Computed values

[PBEsol] L21 ScCu2Ga: length of lattice vector a = 6.097 angstrom; vs experimental value: a = 6.158 Å (diffraction)
[HSE06] an O vacancy near the interface of HfO2/SiO2 on Si0.75Ge0.25(001) strained to Si, 0.1 Å into the amorphous SiO2 from interface 1, the upper (001) face of Si0.75Ge0.25 against SiO2, at a site bonded to 2 Si (remark: one site in one model): net spin moment of the cell at charge 0 = 0.00 Bohr magnetons, d(Si–Si), shortest across the vacancy in the 0 charge state = 2.50 angstrom
[optB88-vdW//r2SCAN+rVV10] amorphous Si3N4 with 4.3 NH2 and 4.3 NH per 100 Å² of surface, reaction NH2* + BuCCH → C6H9* + NH3 (BuCCH = 1-hexyne), 1.16 nm² surface unit cell (remark: not checked against measurements; its edge-sharing tetrahedra may be unusually reactive; one patch of a glass that a learned potential made; the slab has a lower form): energy change of reaction from isolated reactants to adsorbed products = -0.46 eV, overall reaction energy, separated reactants to separated products = -0.08 eV, energy cost of desorbing the volatile by-product = 0.38 eV
[rev-vdW-DF2] Ti adatom on a free-standing 1H-NbS2 monolayer containing a single top-layer S vacancy, transition state for permeation through the layer: sheet distortion energy (E_dist) = 4.31 eV